First-principles data

- beta-indium monoselenide, (0001) plane strained biaxially by -4.5%: PBE+D3 (remark: without LO-TO splitting) highest optical phonon frequency at Γ 240 1/cm; vs lab value: unstrained InSe (P63/mmc): highest zone-centre phonon = 227 cm⁻¹ (micro-Raman at room temperature)
- tetragonal Sr2TiSnO6 (P4/mmm): CHGNet 0.3.0+D3(BJ) (machine-learned potential) V/N 13 Å³/atom
- hexagonal LiMg2 (P6_3/mmc), +2% strain applied along the [0001] axis: PBE unit-cell parameter a 3.147 Å, lattice parameter c 15.43 Å, density 1.394 g/cm³, average nearest-neighbor distance ⟨dNN⟩ 3.109 Å, smallest first-neighbour distance of lithium 3.109 Å, maximum first-shell bond length around lithium 3.147 Å
- monoclinic ZrTaSiGe (Pm): PBE N(E) within ~0.2 eV of EF 0.475 states/eV per atom
- cubic potassium hexabromoselenate (K2SeBr6) (Fm-3m), +0.5% strain applied along the [110] axis: r2SCAN density 3.654 g/cm³, average nearest-neighbor distance ⟨dNN⟩ 2.829 Å, smallest first-neighbour distance of potassium 3.707 Å, maximum first-shell bond length around potassium 3.728 Å, average strain perpendicular to the loading direction -0.145 %
- NaTl-type LiGa, using the LiAl cell parameters: r2SCAN (remark: doubtful) N(E) within ~0.2 eV of EF 0.091 states/eV per atom
- tetragonal nickel disilicide (NiSi2) (I4/mmm): PBEsol V/N 12 Å³/atom; vs lab value: NiSi2 (Fm-3m): volume = 13.17 Å³/atom (diffraction)
- Mo4S2Se3Te3 (P3m1): r2SCAN+rVV10 formation energy per atom -0.6 eV per atom
- tetragonal RuCuAl2 (P4/mmm): PBE elastic Debye temperature θD 489.2 K
- cubic TiW (Pm-3m), -1.2% strain applied along the [111] axis: PBEsol (remark: without LO-TO splitting) highest optical phonon frequency at Γ 254 1/cm
- PtNi3Sn2Si2 (Pm): SevenNet-l3i5 (machine-learned potential) formation energy per atom -0.4 eV per atom
- cubic MnPd (Pm-3m): PET-OMat-S (machine-learned potential) (remark: not the ground state) stiffness matrix element C11 116.6 GPa, stiffness matrix element C12 122.0 GPa, stiffness matrix element C44 76.09 GPa
- orthorhombic GdAgSiO4 (Pnma): PBE+U largest on-site spin moment 6.840 μB
- tetragonal tin monoxide, (001) plane strained biaxially by +2%: vdW-DF V/N 22 Å³/atom; vs lab value: unstrained SnO (P4/nmm): volume = 17.46 Å³/atom (diffraction)
- monoclinic YScTa2O8 (P2), (001) plane strained biaxially by -1.6%: PBE reciprocal of the direction-averaged inverse hole effective mass 2.503 mₑ
- SnZrO3 (R3m), +1% biaxial strain in the (0001) plane, other dimensions held: HSE06 calculated VBM–CBM gap 3.7 eV
- HfV5CN5 (P3m1), -3.6% biaxial strain in the (0001) plane: GFN1-xTB (tight binding) (remark: doubtful: it relaxed to a cell whose proportions differ from the given one's by over 8%) E_strain 23.56 meV/atom, avg. in-plane stress (+ = tension) -14.07 GPa
- cubic CuAl2Se4 (Fd-3m), using the CuCr2Se4 cell parameters: PBEsol calculated VBM–CBM gap 0.0 eV
- chalcopyrite zinc germanium phosphide: SevenNet-l3i5 (machine-learned potential) V/N 21 Å³/atom; vs lab value: volume = 20.05 Å³/atom (diffraction)
- CuGaSi2O6 (C2/c): MACE-MPA-0 (machine-learned potential) lowest zone-centre optic mode frequency (negative when imaginary) 36.15 1/cm
- tetragonal BaSrHf2O6 (P4/mmm), +2% strain applied along the [010] axis: PBE+D3(BJ)-ATM E_strain 4.157 meV/atom, uniaxial stress σ (positive in tension) 4.628 GPa
- Rb2TlBiCl6 (Fm-3m), on the lattice of Cs2TlBiCl6: PBEsol average nearest-neighbor distance ⟨dNN⟩ 2.978 Å, average nearest-neighbor distance at the 12-coordinate Rb site 3.998 Å
- trigonal ScAlBN3 (P3m1), using the GaAlBN3 cell parameters: GW (G0W0@PBE) calculated lowest direct band-gap energy E_dir 4.149 eV
- tetragonal Fe2Co3Au3 (P-4m2): SevenNet-0 (machine-learned potential) lowest zone-centre optic mode frequency (negative when imaginary) 41.39 1/cm